First-principles data

Q: What does hybrid DFT (HSE06) give for Na substituting for Mo in rocksaline MoMgN₂ (substituted fraction x = 1/8) (remark: doubtful: it includes the strain energy of another functional's geometry)?
A: The substitution energy is 7.27 eV.

Q: What does DFT (PBEsol) give for a slab model of the (100) surface of PtCo₂Rh (~7 Å thick, outermost Co replaced by Ru)?
A: The WF is 5.25 eV.

Task: estimate the optB86b-vdW result for a sheet of ZrSnSe4 (P21/m) (2 layers).
Answer: conduction band minimum below the vacuum level 5.37 eV

Q: What does HSE12s+SOC give for K substituting for Na in Hf₂NaN₃ (P3̄m1, No. 164) (substituted fraction x = 1/4)?
A: The calculated largest energy gap near the Fermi level is 2.960 eV and the calculated energy separation between the highest filled and lowest empty states is 2.960 eV.

Q: What does vdW-DF2 give for a (110) slab of PtVHf₂ (P4/mmm, No. 123) (6.9 Å thick)?
A: The net magnetization is 0.48 μB/atom.

Q: What does hybrid DFT (HSE06) give for Ge (P4₂/mnm, No. 136)?
A: The calculated band gap Eg is 1.53 eV.

Q: What does SevenNet-l3i5 (machine-learned potential) give for a (110) slab of Al₄AgNi₃ (P4/mmm, No. 123) (10.2 Å thick)?
A: The surface energy γ is 1.35 J/m2.

Q: What does mBEEF give for La substituting for Ba (next to 4 Cl and 2 Si) in Ba₄SiCl₄ (C2/m, No. 12) (substituted fraction x = 1/12) (remark: doubtful: it includes the strain energy of another functional's geometry)?
A: The substitution energy is 0.66 eV.

Task: estimate the DFT (r2SCAN) result for Au₃BaSi (P4/nmm, No. 129).
Answer: density of states N(E) averaged over approximately EF ± 0.4 eV 0.405 states/eV per atom

Q: What does HISS give for a 2D form of MnTi₂Te₆ (C2/m, No. 12) (2-layer slab) (remark: doubtful: this k-mesh is coarse for a metal)?
A: The WF is 5.20 eV.

Task: estimate the DFT (PBEsol) result for VNb₂Ti (F4̄3m, No. 216).
Answer: ΔHf 0.07 eV per atom

Q: What does hybrid DFT (HSE06) give for F substituting for O (site 6 of 7) in PbZr3O7 (P21/m) (1 in 28) (remark: doubtful: it includes the strain energy of another functional's geometry)?
A: The substitution energy is 1.76 eV.

Task: estimate the LDA (VWN) result for rock-salt ScN.
Answer: density of states N(E) averaged over approximately EF ± 0.4 eV 0.042 states/eV per atom

Task: estimate the hybrid DFT (HSE06) result for neutral interstitial In in In₅PdZr (P4/mmm, No. 123) (28-atom supercell).
Answer: density of states N(E) averaged over approximately EF ± 0.4 eV 0.417 states/eV per atom

When Cs3HSe2O8 (C2/m) is measured, a = 10.903, b = 6.39, c = 8.452 Å (295 K, on the paper's own axes).
Task: estimate the hybrid DFT (HSE06) result for Cs3HSe2O8 (C2/m).
Answer: unit-cell parameter a 11.43 Å, cell parameter along the b axis 6.353 Å and c lattice constant 8.838 Å

Task: estimate the HISS result for a (100) slab of Pt₃Ti (I4/mmm, No. 139) (3.9 Å thick).
Answer: density of states N(E) averaged over approximately EF ± 0.2 eV 0.298 states/eV per atom

Q: What does HISS give for a (100) slab of GaAg₂CaS₄ (I4̄2m, No. 121) (16.9 Å thick)?
A: The calculated band gap Eg is 0.00 eV.

Task: estimate the v2-sregTM result for neutral interstitial La in La₃CaTe₄ (P6₃/mmc, No. 194) (64-atom supercell).
Answer: density of states N(E) averaged over approximately EF ± 0.4 eV 0.633 states/eV per atom

Task: estimate the DFT (r2SCAN) result for a (112̄0) slab of Ca₄Sr₂Ba (P3m1, No. 156) (4.0 Å thick).
Answer: surface energy γ 0.45 J/m2

Task: estimate the optB86b-vdW result for a neutral As-site vacancy (4-fold site) in ZnNi₄Y₂As₃ (P4̄m2, No. 115) (30 atoms per supercell, pure elements as reference) (remark: doubtful: it includes the strain energy of another functional's geometry).
Answer: E_form 3.00 eV

Task: estimate the DFT (r2SCAN) result for a (101) slab of Zn₄Rh₅Si (P4/mmm, No. 123) (8.7 Å thick).
Answer: mean distance to the closest neighbouring atom 2.475 Å, geometric slab thickness excluding atomic radii 8.020 Å and shortest interatomic contact 2.298 Å

Q: What does DFT (PBEsol) give for Fr2Te3 (Cmc21)?
A: The ΔHf is -0.69 eV per atom.

Q: What does DFT (r2SCAN) give for a (100) slab of Ga₂Y₄O (I4/mmm, No. 139) (11.2 Å thick)?
A: The density of states N(E) averaged over approximately EF ± 0.2 eV is 0.604 states/eV per atom.

Task: estimate the DFT (r2SCAN) result for MoPt4 (I4/mmm).
Answer: density of states N(E) averaged over approximately EF ± 0.4 eV 0.970 states/eV per atom